When Cu3Ga2InO6 (C2/m) is calculated with GGA-PBEsol, the average distance between Ga and its 6 nearest neighbours is 2.005 Å and the average distance between In and its 6 nearest neighbours is 2.167 Å. We ran LDA (VWN) on rock-salt SrTe (Fm-3m) (+0.8% biaxial strain in the (001) plane) and found that its hole eff. mass (directional harmonic avg.) is 0.326 m_e. When α-beryllia is calculated with TPSS, the average volume per atom is 7.0 Å³/atom. When BeO (P63mc) is measured, the volume is 6.90 Å³/atom (diffraction). We ran EAM (force field) on AgAlCu2 (P-3m1) and found that its stiffness matrix element C44 is 20.18 GPa, its Hill-averaged Poisson ratio is 0.383, its polycrystalline longitudinal elastic wave velocity v_l is 4.205 km s⁻¹, its polycrystalline transverse sound velocity is 1.834 km s⁻¹ and its Debye temperature from elastic wave velocities is 252.1 K. We ran GGA-PBEsol on B3 aluminium phosphide (+2% biaxial strain in the (001) plane, other dimensions held) and found that its energy difference ΔE with respect to the unstrained lattice is 9.350 meV/atom and its average of the two in-plane principal stresses (tension taken as positive) is 3.583 GPa. We ran GGA-PBEsol on ZnPt (Pm-3m) and found that its ρ_calc is 15.50 g/cm³, its mean nearest-neighbour distance is 2.627 Å, its lattice parameter along the a axis is 3.033 Å and its average nearest-neighbor distance at the 8-coordinate Zn site is 2.627 Å. We ran GGA-PBE on CaIn2 (P63/mmc) and found that its DOS near E_F (about ±0.4 eV) is 0.208 states/eV per atom. When zinc-blende indium(III) phosphide (+1.5% biaxial strain in the (111) plane) is calculated with PBEsol+D3(BJ), the energy difference ΔE with respect to the unstrained lattice is 4.855 meV/atom and the average of the two in-plane principal stresses (tension taken as positive) is 2.121 GPa. We ran GGA-PBE on C2PtRb2 (P-3m1) (on the lattice of Cs2PtC2) (remark: without LO-TO splitting) and found that its highest Γ-point phonon frequency is 1754 cm⁻¹. Experimentally, unstrained C2PtRb2 (P-3m1) has a highest zone-centre phonon of 1833 cm⁻¹ (powder, Raman). When CaMg3S4 (Pm-3m) is calculated with GGA-PBEsol, the B_0 is 73 GPa. We ran r²SCAN on TiVCN (P3m1) and found that its lowest optical phonon frequency at Γ (imaginary shown as negative) is 256.5 cm⁻¹, its basal-plane ρ_e-ph at 300 K is 37.69 micro-ohm cm, its c-axis resistivity due to electron-phonon scattering at 300 K is 19.52 micro-ohm cm, its EPC constant λ is 0.293 and its average distance an electron travels between collisions at 300 K is 8.967 nm. When dicalcium nitride (R-3m) is calculated with GGA-PBE, the DOS near E_F (about ±0.2 eV) is 0.288 states/eV per atom, the average Fermi velocity is 4.825 10⁵ m/s, the ħω_p (directional average) is 2.747 eV, the in-plane Drude plasma frequency is 3.298 eV, the Drude plasma energy ħω_p along the c axis is 0.938 eV and the direction-averaged ρλ is 31.88 10⁻¹⁶ Ω m². In experiments on it, the plasma energy is 2.78 eV (Drude-Lorentz fit to reflectivity). When 4H-elemental silver (P63/mmc) (at 7.5 GPa) is calculated with DFT-LDA, the average volume per atom is 15.5 Å³/atom. In the lab, Ag (P63/mmc) at ambient pressure shows a volume of 18.04 Å³/atom (diffraction). We ran r²SCAN on hexagonal close-packed rhenium and found that its lowest optical phonon frequency at Γ (imaginary shown as negative) is 32.98 cm⁻¹. We ran GGA-PBEsol on LiNa3Te2 (Pn-3m) and found that its electron band mass is 0.22 m_e. We ran PET-OMAD-S (machine-learned potential) on TlY3Zn2 (P-3m1) and found that its formation energy per atom is -0.40 eV atom⁻¹.